Sr2Cu2ZnO2S2 (I4/mmm): theory against experiment

Lattice constant c
- calculated, r²SCAN: 17.77 Å
- calculated, HSE: 17.81 Å
- expt.: 17.72 Å (powder X-ray diffraction)

Band gap
- calculated, HSEsol: 2.31 eV
- calculated, MS-PBEl: 0.90 eV
- calculated, mBJ: 1.92 eV
- calculated, r2SCAN+D3(BJ)-ATM: 1.32 eV
- calculated, HLE17: 2.00 eV
- calculated, HSE: 2.27 eV
- calculated, vdW-DF-cx: 0.97 eV
- calculated, LDA: 0.67 eV
- calculated, AM05: 0.75 eV
- calculated, r2SCAN0: 3.36 eV
- calculated, LDA+U: 1.96 eV
- calculated, r²SCAN: 1.28 eV
- calculated, GGA-PBEsol: 0.71 eV
- calculated, r2SCAN+rVV10: 1.26 eV
- expt.: 2.7 eV

Lattice constant a
- calculated, HSE: 4.004 Å
- calculated, r²SCAN: 3.99 Å
- expt.: 4.008 Å (powder X-ray diffraction)